Tl2ZrF6 (space group P-3m1), (10-10) surface, 10.5 Å film
functional: AM05
surface energy γ: 0.1 J m-2

orthorhombic Sc2NiPtPd2ZnCd (space group I2_12_12_1, orthorhombic)
functional: PBEsol
mean atomic volume: 16 A^3/atom

orthorhombic V2MoSi (space group Ama2, orthorhombic), (110) surface plane, 9.6 Å slab
functional: OFR2
DOS within ~0.2 eV of EF: 0.933 states/eV per atom

cubic CaMgYZn (space group F-43m, cubic), (110) surface plane, 7.8 Å slab
functional: AM05
DOS within ~0.2 eV of EF: 1.099 states/eV per atom

monoclinic TlSbP2S6 (space group P2_1, monoclinic), Se replacing S (site 4 of 6), site fraction 1/24
functional: r2SCAN
calculated max. energy gap near EF: 2.259 eV
calculated HOMO-LUMO energy gap ΔEHL: 2.259 eV
experiment: undoped TlSbP2S6 (P21): band gap 2.34 eV (powder, diffuse reflectance)

chalcopyrite CuGaS2 (space group I-42d), Se substituting for Ga, 10% Se
functional: PBEsol
total magnetic moment per cell: 1 Bohr magnetons
maximum atom-resolved spin moment: 0.205 Bohr magnetons

Sr2CaI6, Te replacing I (next to 2 Ca and 1 Sr) in a sheet, site fraction 1/18
functional: HSEsol
calculated max. energy gap near EF: 2.665 eV
calculated HOMO-LUMO energy gap ΔEHL: 1.643 eV
total magnetic moment per cell: 1 Bohr magnetons
maximum atom-resolved spin moment: 0.596 Bohr magnetons

trigonal In2SeS (space group P-3m1, trigonal), neutral In monovacancy (next to 1 In and 3 Se), supercell of 32 atoms
functional: r2SCAN+D3(BJ)
average outward displacement of the defect's nearest neighbors: 0.093 Å
maximum atomic displacement in the host lattice: 1.281 Å